When AlInMgTe4 (space group I-4, No. 82) (-2% uniaxial strain along [100]) is calculated with DFT-PBEsol, the volume is 33 Å³ per atom.

We ran DFT (LDA) on V2WNbGe2 (space group P4mm, No. 99) and found that its volume is 14 Å³ per atom.

We ran HSE12s on Nb2TaC2 (space group C2/m, No. 12) and found that its volume is 13 Å³ per atom.

When MoP2 (molybdenum diphosphide) (space group Cmc2_1, No. 36) is calculated with r2SCAN-L, the volume is 15 Å³ per atom.

As measured, unstrained ZrB2 (P6/mmm) has a volume of 10.18 Å³/atom (diffraction). We ran MACE-MPA-0 (machine-learned potential) on AlB2-type ZrB2 (space group P6/mmm) (-1% biaxial strain in the (10-10) plane) and found that its volume is 10 Å³ per atom.

When Si2GeO6 (space group Cm, No. 8) is calculated with DFT-PBEsol, the volume is 9 Å³ per atom.

When Zn2TaN3 (space group Cmc21) is calculated with DFT (r2SCAN), the volume is 13 Å³ per atom.

When Zn4Cu6VTa (space group I4/mmm, No. 139) (at 20 GPa) is calculated with MACE-MPA-0 (machine-learned potential), the volume is 12 Å³ per atom.

When Hg3CdSe4 (space group Cm, No. 8) is calculated with SevenNet-0+D3(BJ) (machine-learned potential), the volume is 29 Å³ per atom.

When Ga3As2Sb (space group P3m1, No. 156) is calculated with DFT (LDA), the volume is 24 Å³ per atom.

Experiment gives unstrained AuSe (C2/m) a volume of 23.02 Å³/atom (diffraction). When β-gold monoselenide (space group C2/m, No. 12) (+1% uniaxial strain along [001]) is calculated with r2SCAN+D3(BJ), the volume is 24 Å³ per atom.

We ran PET-OMat-S (machine-learned potential) on AlGa3N3Sb (space group Cm, No. 8) and found that its volume is 15 Å³ per atom.

When Fr2TlScCl6 (space group Fm-3m) is calculated with r2SCAN+SOC, the volume is 34 Å³ per atom.

When Al3Rh2Nb (space group P4/mmm, No. 123) is calculated with PET-MAD-S 1.6 (machine-learned potential), the volume is 14 Å³ per atom.

We ran MACE-MPA-0+D3(BJ) (machine-learned potential) on Zr3S2Se4 (space group P3m1) and found that its volume is 24 Å³ per atom.

Measurements on unstrained Cu2ZnSnSe4 (I-42m) find a volume of 22.93 Å³/atom (diffraction). We ran PET-OMAD-S (machine-learned potential) on Cu2ZnSnSe4 (CZTSe) (space group I-42m, No. 121) (-2% biaxial strain in the (110) plane) and found that its volume is 22 Å³ per atom.